With GGA-PBE, we obtain for V2Ni [Fm-3m] (remark: without LO-TO splitting) a maximum zone-center phonon frequency (no LO-TO splitting) of 226 cm⁻¹. Calculations on In4Al4P4Sb3As [R3m] (ε_biax = +1% in the (0001) plane, all other strains zero) with DFT-LDA (remark: doubtful: the gap is so narrow that the bands may be crossed or inverted) yield a computed minimum direct energy gap of 0.074 eV. Calculations on Sc2GaAlS6 [R3] (+2% uniaxial strain along [0001], other dimensions held) with TPSS yield a computed band gap E_g of 1.72 eV. With PBE+rVV10L, we obtain for InBPAs [P3m1] a mean density of states in a window of roughly ±0.4 eV centred on E_F of 0.382 states/eV per atom. Calculations on MgLa2TiO6 [P4/mmm] with GGA-PBEsol yield a computed band gap E_g of 1.82 eV. Calculations on Cu2NI [C2] with PET-OMAD-S (machine-learned potential) yield a Hill shear modulus of 12.19 GPa, a Young's modulus (Voigt–Reuss–Hill average) of 34.74 GPa, a Hill-averaged Poisson ratio of 0.424, an aggregate compressional wave velocity V_P of 4.011 km s⁻¹, a polycrystalline transverse sound velocity of 1.454 km s⁻¹ and a θ_D^el of 183.3 K. Calculations on EuSn3 [Pm-3m] with SevenNet-l3i5 (machine-learned potential) (remark: not the ground state) yield a V/N of 27.5 Å^3/atom. Calculations on a sheet of Sb2STe2 (+2.25% biaxial strain in its plane) with PBE+D3 (remark: doubtful: the k-points may have missed a band edge, or a crossing of bands) yield an electron affinity (EA) of 5.61 eV. In experiments on Ga0.75Al0.25N (alloy, P63mc), the band gap is 3.95 eV (film, 106 nm, 300 K, spectroscopic ellipsometry). Calculations on ordered Ga0.75Al0.25N [P3m1] (+0.8% axial strain in the [0001] direction) with GGA-PBEsol yield a computed minimum direct energy gap of 2.236 eV. Calculations on RbBr [Pm-3m] (ε_biax = +2% in the (001) plane, all other strains zero) with PET-OMat-S+D3(BJ) (machine-learned potential) yield an elastic strain energy of 3.545 meV/atom and a mean in-plane stress σ_∥ (positive = tensile) of 0.782 GPa. With PBE+D3(BJ), we obtain for GeSnS3Se [P3m1] (under biaxial strain of -4.5% in the (0001) plane) a V/N of 20.3 Å^3/atom. With GGA-PBEsol, we obtain for Ta2WMo2 [I4mm] (+0.75% biaxial strain in the (001) plane) a mean density of states in a window of roughly ±0.2 eV centred on E_F of 0.509 states/eV per atom, an elastic strain energy of 2.379 meV/atom and a mean in-plane stress σ_∥ (positive = tensile) of 3.592 GPa. Calculations on Li2HfWO6 [R3] (+4.5% [0001]/[1-100] shear strain) with GGA-PBE (remark: doubtful) yield an average electron effective mass of 1.13 mₑ. Calculations on Ca2CdSnF8 [P4mm] with PET-MAD-S 1.6+D3(BJ) (machine-learned potential) yield a V/N of 14.2 Å^3/atom. With HSE03, we obtain for a 2D sheet of HfSnSe4 (remark: doubtful: the step to a band edge, which was taken from another method's bands, may not hold here) a vacuum work function of 6.24 eV. Calculations on Sc4InN5 [R-3m] with DFT-LDA yield an average electron effective mass of 0.37 mₑ.